Simulation summary

compound  symmetry  system  functional  remark  volume [Å³ per atom]  expt.
wurtzite SiC  -  -3% uniaxial strain along [1-100]  LDA  -  10.0  unstrained SiC (P63mc): volume = 10.34 Å³/atom (diffraction)
tetragonal Ta-Ru-Co compound Ta2RuCo  P4/mmm  -  PBE  not the ground state  15.3  -
tetragonal lead zirconium titanium oxide (Pb2ZrTiO6)  P4mm  +1% uniaxial strain along [110]  CHGNet 0.3.0 (machine-learned potential)  -  14.4  -
orthorhombic Co-Pd compound CoPd  Cmmm  -  EAM (force field)  -  13.2  -
B2NP  P-3m1  at 3 GPa  r2SCAN+rVV10  -  10.2  -
tetragonal KNiPS4  P42/mnm  +2% biaxial strain in the (001) plane  PET-OMat-S (machine-learned potential)  -  28.8  -
GeS  P63/mmc  -  PET-MAD-S 1.6 (machine-learned potential)  -  20.1  GeS (Pnma): volume = 20.54 Å³/atom (diffraction)
tetragonal Li3PS4  I-42m  -1% uniaxial strain along [110]  PET-OMat-S (machine-learned potential)  -  19.7  -
Ga2AsBi  P-4m2  -  PET-OMat-S (machine-learned potential)  -  28.6  -
monoclinic CSi7  Pm  -  PET-MAD-S 1.6 (machine-learned potential)  -  17.3  -
EuSrSeTe  R3m  -4.5% uniaxial strain along [0001]  PBE  -  32.5  -
cubic Ce-Zr compound CeZr3  Pm-3m  -  revPBE  -  25.1  -
orthorhombic K2TeOF4  Cmcm  -  r²SCAN  -  17.3  volume = 17.95 Å³/atom (diffraction)
orthorhombic indium gallium arsenide (InGa2As3)  Imm2  -0.5% biaxial strain in the (010) plane  GFN1-xTB (tight binding)  -  24.3  -
monoclinic cobalt tungsten molybdenum oxide (Co2WMoO8)  P2  -2.4% uniaxial strain along [100]  PBE  -  10.9  -
orthorhombic SbGaS2Te  Imm2  at 1 GPa  PET-OMAD-S (machine-learned potential)  -  27.9  -